Computed values

Ba₂SiSe₄ (Ama2) was studied in r²SCAN+rVV10, where its ⟨V_Bader⟩(Ba) equals 28.5 Å3, its ⟨V_Bader⟩(Si) equals 8.4 Å3 and its ⟨V_Bader⟩(Se) equals 38.7 Å3. LaNi₄Al (P-6m2) was studied in DFT (r2SCAN), where its g(EF) equals 0.59 per eV per atom. MgSn₃Se₄ (R-3m) was studied in r²SCAN+rVV10, where its Sn 5s projected DOS at the Fermi level (states/eV per Sn atom) equals 0.001, its Sn 5p projected DOS at the Fermi level (states/eV per Sn atom) equals 0.024 and its Se 4p projected DOS at the Fermi level (states/eV per Se atom) equals 0.004. RbSrPSe4 (P21/m) was studied in r²SCAN+rVV10 shifted to the HSE06 gap, where its calculated excess of the optical onset over the energy gap equals 0.40 eV, its direct absorption edge (α = 10 μm⁻¹) equals 3.48 eV, its direct optical absorption coefficient α at λ = 589 nm equals 0.00 per μm and its theoretical maximum power conversion efficiency of a 0.5 μm thick solar cell from direct absorption equals 5.9 %. ZrTaAl₄ (F-43m) was studied in DFT (r2SCAN), where its reflection dip wavelength λ_dip equals 720 nm and its reflectance at the dip equals 48 %. Within DFT (r2SCAN), Ti₂Ni₂SnSb (I-42d) (remark: metallic, and in good metals electrons carry most of the heat) is found to have a Pugh ratio (K/G) of 1.87, a longitudinal elastic wave velocity (vl) of 5.69 km/s, a transverse wave speed cT of 3.18 km/s, a mean sound velocity vm of 3.54 km/s, a Debye temperature θD of 409 K and a κL,min of 1.0 W/m-K. Within DFT (r2SCAN), Na₂Cu₃Ge₄O₁₂ (P-1) is found to have a cell volume per atom of 12 Å³/atom. In the lab, it shows a volume of 12.12 Å³/atom (298 K, diffraction). Fe2CoInN (P4/mmm) was studied in DFT (r2SCAN), where its site-projected magnetic moment of Fe equals 2.13 Bohr magnetons, its site-projected magnetic moment of Co equals 1.15 Bohr magnetons, its site-projected magnetic moment of In equals -0.10 Bohr magnetons and its site-projected magnetic moment of N equals 0.07 Bohr magnetons.